Simulation summary

formula	symmetry	system	lab value	functional	remark	result
Pt3HgMgSi	No. 160	-	-	PET-OMAD-S (machine-learned potential)	-	volume 16.2 Å3/atom
NiAl (nickel monoaluminide)	No. 59	-	NiAl (CsCl structure, Pm-3m): band gap = 0 eV (metallic, no gap)	DFT-r2SCAN	-	calculated band gap 0.00 eV
Ag5Cu3	Amm2	-1.6% uniaxial strain along [010]	-	PET-OMAD-S (machine-learned potential)	-	volume 14.7 Å3/atom
YBi2S4I	No. 12	-	-	DFT-PBEsol	-	formation enthalpy -0.99 eV per atom
monoclinic cadmium metasilicate	-	-2% [010] uniaxial strain	-	DFT-PBEsol	-	static dielectric constant ε0 8.7
Sn2NbSe6	No. 12	-	-	r2SCAN+D3(BJ)	-	volume 25.4 Å3/atom
Pt2MnSe6	No. 12	ferromagnetic (001) planes stacked antiferromagnetically	-	DFT-HSE06	-	largest local magnetic moment (spin contribution) 3.732 μB
CuPt5Ni4	No. 123	-	-	MACE-MPA-0 (machine-learned potential)	-	formation enthalpy -0.10 eV per atom
C6H8B2O4	P-1	+1.2% biaxial strain in the (010) plane	-	rVV10	-	calculated band gap 3.18 eV
MnSn2Se3S3	No. 8	-	-	r2SCAN+rVV10	doubtful: it includes the strain energy of another functional's geometry	formation enthalpy -0.54 eV per atom
AlMn3Nb2	No. 123	in the unit cell of V2Mn3Al	-	r2SCAN-L	-	net magnetic moment μ 0.35 μ_B/atom
Mo8Al	No. 139	-	-	DFT-r2SCAN	-	ρ_calc 9.455 g/cc; average nearest-neighbor distance 2.688 Å; unit cell dimension a 9.424 Å; unit-cell edge length c 3.143 Å; Al-site bond length averaged over the 8 nearest neighbours 2.751 Å
CoAu5Al2Bi2	P3m1	-	-	mBEEF	-	electronic density of states near the Fermi level (within about 0.2 eV) 0.414 states/eV per atom
BaAl2O4 (barium aluminate)	No. 182	-1.2% [0001] uniaxial strain	BaAl2O4 (P63): optical gap = 6.5 eV (roughly, at 10 K, by ultraviolet excitation spectroscopy, on a powder)	WC	-	calculated lowest direct band-gap energy E_dir 4.118 eV
Cu5Ni3	No. 99	-	-	PBEsol+SOC	-	calculated band gap 0.00 eV
RhIrBaO6	No. 149	-	-	DFT-r2SCAN	-	formation enthalpy -1.40 eV per atom
TaMnPtRh	I-4m2	-	-	PET-OMat-S (machine-learned potential)	-	isotropic shear modulus μ (Hill approximation) 87.96 GPa; Hill-averaged Young's modulus 225.7 GPa; Γ-point frequency of the computational cell's topmost phonon branch 210.6 cm^-1; Voigt-Reuss-Hill Poisson ratio ν_VRH 0.283; aggregate compressional wave velocity VP 4.437 km/s; transverse sound velocity vt of the polycrystalline aggregate 2.441 km/s
Ni2B3	No. 194	-	-	DFT-HSE06	-	bulk modulus B0 247 GPa
PbAg2SiO4	No. 82	-	-	DFT-r2SCAN	-	ρ_calc 7.413 g/cc; average nearest-neighbor distance 1.937 Å; unit cell dimension a 6.165 Å; unit-cell edge length c 6.071 Å; Pb-site bond length averaged over the 4 nearest neighbours 2.461 Å
ε-tricobalt nitride	-	-	-	EV93	-	net magnetic moment μ 0.75 μ_B/atom
rhombohedral MoLu6O12	-	-3% [0001] uniaxial strain	-	DFT-HSE06	-	calculated band gap 3.32 eV
Pt6VNb	No. 123	-	-	MACE-MPA-0 (machine-learned potential)	-	isotropic shear modulus μ (Hill approximation) 110.0 GPa; Hill-averaged Young's modulus 288.2 GPa; c11 366.8 GPa; c12 193.0 GPa; c13 198.3 GPa; c33 366.1 GPa
Mo8Nb2Ta	No. 12	+2% (001) biaxial strain	-	DFT-PBEsol	-	electronic density of states near the Fermi level (within about 0.4 eV) 0.539 states/eV per atom; ΔE vs. the undeformed cell 13.89 meV per atom; mean in-plane stress (negative in compression) 7.029 GPa
PdNi2Co	No. 123	-1% (001) biaxial strain	-	PBEsol+DMFT	-	maximum long-time d-shell magnetic moment in the paramagnetic phase 1.318 μB; largest instantaneous d-shell magnetic moment 1.778 μB; quasiparticle mass renormalisation 2.794